First-principles data

- rhombohedral ordered AlP0.8Sb0.2 (R3m): HISS lowest zone-center optical phonon frequency (negative if imaginary) 56.35 cm⁻¹
- Cu2Al2S3Te (C2), +0.75% biaxial strain in the (100) plane: LDA computed smallest direct gap 1.303 eV
- Cs2SiS3 (C2/m), -2.25% uniaxial strain along [010]: r²SCAN+D4 lowest zone-center optical phonon frequency (negative if imaginary) 29.59 cm⁻¹, one-third of the trace of the high-frequency dielectric tensor 3.348, orientationally averaged refractive index in the long-wavelength limit 1.830
- KSr4 (R-3m): HSE06 electronic density of states near the Fermi level (within about 0.2 eV) 0.983 states/eV per atom
- orthorhombic Cu2MgSiSe2Te2 (Fmm2): r2SCAN effective mass of electrons 0.16 m₀
- WTi5 (R32): HSE06 computed energy band gap 0.0 eV
- rhombohedral Ge3In2S6 (R3m), keeping the Ge3Bi2S6 lattice: r²SCAN+rVV10 lowest zone-center optical phonon frequency (negative if imaginary) 25.76 cm⁻¹
- monoclinic PtPdIn (C2/m), applied [010]–[001] shear of +5.4%: r2SCAN lowest zone-center optical phonon frequency (negative if imaginary) 67.91 cm⁻¹
- trigonal ZrPtSe3Te (P3m1): rVV10 (remark: without LO-TO splitting) highest optical phonon frequency at Γ 234 cm⁻¹
- monoclinic BaKAuF6 (C2): r2SCAN ΔH_f -2.5 eV per atom
- monoclinic Li2SiS3 (Cc): HSEsol+SOC effective mass of electrons 0.45 m₀
- tetragonal SrMg2SnSi (I4mm): PBEsol ρλ along the c-axis 25.68 10⁻¹⁶ Ω m², polycrystalline Poisson's ratio ν (Hill average) 0.280, longitudinal acoustic velocity (polycrystalline average) 4.586 km/s, speed of sound (shear waves, polycrystal) 2.536 km/s, Debye temperature from elastic wave velocities 288.6 K
- Hg5SSe4 (I-4m2): PET-MAD-S 1.6 (machine-learned potential) volume 29 Å³ per atom
- In4P3Te (Pm-3m): LDA electronic density of states near the Fermi level (within about 0.4 eV) 0.380 states/eV per atom
- cubic Cs2PoCl6 (Fm-3m): rMS-RPBEl ΔH_f -1.4 eV per atom
- K2YbCl4 (I4/mmm): r²SCAN+SOC (remark: doubtful: it includes the strain energy of another functional's geometry) ΔH_f -2.4 eV per atom
- spinel CdIn2O4, ε_biax = -2% in the (110) plane: PET-OMat-S (machine-learned potential) strain energy per atom 7.055 meV per atom, direction-averaged in-plane stress σ_ip (positive for tension) -3.892 GPa
- tetragonal Ag2Pd3Zn (P4/mmm): PBEsol compression modulus 158 GPa
- triclinic RbTl3Si2Se6 (P1): PBEsol hole effective mass m_h* harmonically averaged over directions 0.930 m₀, Hill-averaged shear modulus G_H 7.37 GPa, Hill-averaged Young's modulus 19.19 GPa, max. Γ phonon freq. (computed cell) 449.4 cm⁻¹, formation energy referenced to the P-1 phases of Tl2SiSe3 and Rb2SiSe3 -4.944 meV per atom, polycrystalline Poisson's ratio ν (Hill average) 0.301
- orthorhombic SbPO4 (Cmcm): PBEsol one-third of the trace of the high-frequency dielectric tensor 4.092, orientationally averaged refractive index in the long-wavelength limit 2.023
- monoclinic ordered HgS0.75Te0.125Se0.125 (Pm): r2SCAN theoretical density 7.550 g/cm³, average nearest-neighbour interatomic distance 2.588 Å, cell parameter a 6.985 Å, cell parameter along the b axis 8.529 Å, c 7.397 Å, β angle of the conventional unit cell 90.08 deg
- monoclinic ordered Cs0.5Rb0.5AuTeSe2 (C2), +0.5% uniaxial deformation along [100]: r2SCAN strain energy per atom 0.066 meV per atom, uniaxial stress (tension positive) 0.126 GPa
- 2H-WS2, ε_biax = +0.75% in the (0001) plane: HSE06+D3(BJ) computed smallest direct gap 2.133 eV [lab value: WS2 (P63/mmc): smallest direct gap = 1.97 eV (roughly, as the A exciton's energy, at an unstated temperature, by spectroscopic ellipsometry, on exfoliated multilayer flakes)]
- trigonal ordered Cs0.5K0.5AgTe (P-3m1): r2SCAN (remark: doubtful) one-third of the trace of the high-frequency dielectric tensor 6.463, orientationally averaged refractive index in the long-wavelength limit 2.542